DFT results

At the PET-OMat-S (machine-learned potential) level, Co6MoTa [P4/mmm, tetragonal] shows a bulk modulus of 222 GPa.
According to PET-OMat-S (machine-learned potential), ordered Al0.5Ga0.5N [P4/mmm, tetragonal] (on the lattice of ScGaN2) has a bulk modulus of 94 GPa.
According to MACE-MPA-0 (machine-learned potential), HgMgC2O6 [R-3] has a bulk modulus of 97 GPa.
At the optB88-vdW level, ordered Si0.5Ge0.5 [P6_3/mmc, hexagonal] shows a bulk modulus of 62 GPa.
According to DFT (r2SCAN), FeBiSr2O6 [Fm-3m, cubic] (remark: not the ground state) has a bulk modulus of 149 GPa.
At the DFT (PBE) level, ilmenite-type magnesium metagermanate (on the lattice of MgCoO3) shows a bulk modulus of 201 GPa. When unstrained MgGeO3 (ilmenite, R-3) is measured, the bulk modulus is 187 GPa.
According to DFT (PBEsol), Sr3ZnO4 [Pm-3m] has a bulk modulus of 101 GPa.
At the SevenNet-0 (machine-learned potential) level, ordered Sc0.5In0.5N [P4/mmm, tetragonal] shows a bulk modulus of 185 GPa.
At the MACE-MPA-0 (machine-learned potential) level, Zn5MgO6 [Cm, monoclinic] shows a bulk modulus of 129 GPa.
At the GFN1-xTB (tight binding) level, Pb4SnSe5 [I4/mmm] shows a bulk modulus of 98 GPa.
According to DFT (PBE), trigonal Te [P3121] (remark: doubtful) has a bulk modulus of 24 GPa. As measured, it has a bulk modulus of 24 GPa.
At the MACE-MPA-0 (machine-learned potential) level, Al2BiLaO6 [P4/mmm, tetragonal] shows a bulk modulus of 197 GPa.
At the RPBE+SOC level, TiN [Fm-3m] (on the lattice of ZrN) shows a bulk modulus of 79 GPa. Experiment gives unstrained TiN (rock-salt, Fm-3m) a bulk modulus of 318 GPa.
At the DFT (PBEsol) level, CsMnF3 (caesium manganese fluoride) [Pm-3m, cubic] (on the lattice of RbMnF3) shows a bulk modulus of 89 GPa.
At the PET-MAD-S 1.6 (machine-learned potential) level, ordered AlP0.4As0.6 [R3m, rhombohedral] shows a bulk modulus of 72 GPa.
At the DFT (LDA) level, PbGeC2 [P-4m2, tetragonal] shows a bulk modulus of 132 GPa.
At the DFT (LDA) level, Al2NP [P-4m2, tetragonal] shows a bulk modulus of 129 GPa.
According to SevenNet-l3i5 (machine-learned potential), wurtzite indium monoantimonide has a bulk modulus of 36 GPa. When InSb (zincblende, F-43m) is measured, the bulk modulus is 47 GPa.
According to SevenNet-l3i5 (machine-learned potential), WNb3Ti2N6 [P3m1, trigonal] has a bulk modulus of 239 GPa.
At the MACE-MPA-0 (machine-learned potential) level, Nb2Zr2HfO10 [R-3m, rhombohedral] shows a bulk modulus of 258 GPa.
According to DFT (LDA), ScIn3N4 [Pm-3m] has a bulk modulus of 197 GPa.
At the DFT (PBE) level, ordered Sn0.5Si0.25Ge0.25O2 [Immm, orthorhombic] shows a bulk modulus of 203 GPa.
At the rigid-ion Morse (force field) level, ZrGeSi2O8 [C2, monoclinic] shows a bulk modulus of 3 GPa.
At the DFT (PBE) level, rock-salt aluminium nitride shows a bulk modulus of 252 GPa. In the lab, it shows a bulk modulus of 295 GPa (powder, diamond anvil cell equation of state).